First-principles data

Task: estimate the PET-OMat-S (machine-learned potential) result for the Ag$_{Pd}$ defect in half-Heusler BiPdDy (1 in 8).
Answer: ΔE$_{sub}$ 1.5 eV

Task: estimate the r2SCAN+D3(BJ)-ATM result for RhCsSe$_2$ [No. 164] (remark: doubtful).
Answer: effective mass of electrons 0.41 mₑ

Task: estimate the PBEsol result for a (001) slab of calcium peroxide (CaO$_2$) [No. 71] (11.4 Å film).
Answer: VBM depth below vacuum 3.8 eV

Task: estimate the OFR2 result for a neutral Sn vacancy in Mg2TiSn [P4/mmm] (32-atom cell, from the pure elements) (remark: doubtful: it includes the strain energy of another functional's geometry).
Answer: ΔE$_f$ 2.7 eV

Q: What does Stillinger-Weber (force field) give for Hg$_3$STe$_2$ [No. 119]?
A: The incompressibility is 49 GPa.

Q: What does N12 give for digallium pentatelluride (Ga$_2$Te$_5$) [No. 87]?
A: The computed largest energy gap near the Fermi level is 0.838 eV and the computed energy gap between occupied and unoccupied states is 0.838 eV.
As measured, Ga2Te5 (I4/m) has a smallest direct gap of 1.36 eV (film, optical absorption corrected for scattering).

Task: estimate the r²SCAN result for a thin film exposing the (101) face of YMg$_5$ (about 13 Å thick ({301} on the underlying tetragonal axes), with Cd for the outermost Mg).
Answer: computed VBM–CBM gap 0.0 eV

Task: estimate the HSE06 result for Ca2AgInSe4 [I-42m].
Answer: elastic stiffness c44 8.24 GPa, ν (Hill average) 0.411, longitudinal wave velocity of the polycrystalline aggregate 3.446 km s⁻¹, v$_t$ (polycrystal) 1.337 km s⁻¹ and Debye temperature from elastic constants 142.2 K